Calculated properties

At the DFT-PBEsol level, cubic TiCoBi (space group No. 216) (cell parameters taken from ZrCoBi) shows a largest atomic spin magnetic moment of 0.000 Bohr magnetons.
At the DFT-PBEsol level, monoclinic MnNiO2 (space group No. 12) (cell parameters taken from FeNiO2) shows a largest atomic spin magnetic moment of 3.973 Bohr magnetons.
At the rVV10 level, VW3Se4Te4 (space group P3m1) shows a largest atomic spin magnetic moment of 0.792 Bohr magnetons.
According to DFT (r2SCAN), Sr3InNiO6 (space group R-3c) has a largest atomic spin magnetic moment of 1.020 Bohr magnetons.
According to DFT (r2SCAN), Ni2Ta2O7 (space group Ima2) has a largest atomic spin magnetic moment of 1.670 Bohr magnetons.
According to DFT-PBEsol, rhombohedral Li3CaMnAs3 (space group No. 148) has a largest atomic spin magnetic moment of 2.065 Bohr magnetons.
At the DFT (r2SCAN) level, CoSO4 (space group Cmcm) shows a largest atomic spin magnetic moment of 2.731 Bohr magnetons. Experiment gives it an ordered moment of 3.3 μB (CrVO4 type, for Co).
According to PBE+U, tetragonal MgMnSe2 (space group No. 115) has a largest atomic spin magnetic moment of 4.526 Bohr magnetons.
According to DFT (r2SCAN), CsInVF5 (space group Imma) has a largest atomic spin magnetic moment of 1.860 Bohr magnetons.
At the rev-vdW-DF2 level, As2CoAlO6 (space group Pmm2) shows a largest atomic spin magnetic moment of 2.760 Bohr magnetons.
According to DFT-PBEsol, chromite (FeCr2O4) (+2% biaxial strain parallel to (001), zero out-of-plane strain) has a largest atomic spin magnetic moment of 3.086 Bohr magnetons, an E_strained − E_unstrained of 10.55 meV per atom and an avg. in-plane stress (+ = tension) of 7.926 GPa.
At the PBE+U level, orthorhombic Y2MnAsO7 (space group No. 74) shows a largest atomic spin magnetic moment of 3.900 Bohr magnetons.
According to HSEsol, CrSBr (space group Pmmn) (at 2 GPa) has a largest atomic spin magnetic moment of 3.084 Bohr magnetons. When CrSBr (orthorhombic FeOCl-type, Pmmn) at ambient pressure is measured, the ordered moment is 3.09 μB (for Cr, 1.8 K, neutron powder diffraction).
According to PBE+D3, CuBeCl4 (space group P-4m2) (remark: doubtful: the run may have ended in a false, metastable or unconverged electronic or spin state) has a largest atomic spin magnetic moment of 0.001 Bohr magnetons.
At the DFT-PBE level, V7Ru6C8 (space group P6/m) shows a largest atomic spin magnetic moment of 0.000 Bohr magnetons.
According to DFT (LDA), trigonal V3S4Se2 (space group No. 164) ([11-20] axis strained by +1.5%, remaining dimensions unchanged) has a largest atomic spin magnetic moment of 0.046 Bohr magnetons.
According to DFT (r2SCAN), hexagonal Ba3Ni2WO9 (space group No. 194) has a largest atomic spin magnetic moment of 1.190 Bohr magnetons.
At the PBE+U level, Cu2Cr3SbO8 (space group R-3m) shows a largest atomic spin magnetic moment of 3.020 Bohr magnetons.
At the PBE+U level, trigonal Na14Co2O9 (space group No. 147) shows a largest atomic spin magnetic moment of 2.630 Bohr magnetons.
According to PBEsol+U, rutile-type NiF2 (biaxially strained by +1.6% in the (001) plane) has a largest atomic spin magnetic moment of 1.795 Bohr magnetons, an E_strained − E_unstrained of 3.215 meV per atom and an avg. in-plane stress (+ = tension) of 2.776 GPa. Experimentally, unstrained NiF2 (tetragonal, P42/mnm) has an ordered moment of 2 μB (for Ni, 23 K).
At the hybrid DFT (HSE06) level, MnSeO4 (space group Cmcm) (spins ferromagnetic) shows a largest atomic spin magnetic moment of 4.596 Bohr magnetons. When MnSeO4 (α, NiSO4 type, Cmcm) is measured, the ordered moment is 4.76 μB (for Mn, 5 K, neutron diffraction).
At the DFT (LDA) level, trigonal MnBN2 (space group No. 164) (pressurized to 8 GPa) (remark: doubtful) shows a largest atomic spin magnetic moment of 0.013 Bohr magnetons and a DOS spin polarization near E_F of -35.57 %.
At the DFT-PBE level, LaCo4Sb12 (space group Im-3) shows a largest atomic spin magnetic moment of 0.000 Bohr magnetons.
According to DFT-PBEsol, GdYBi2 (space group R-3m) (on the lattice of GdYSb2) has a largest atomic spin magnetic moment of 6.943 Bohr magnetons.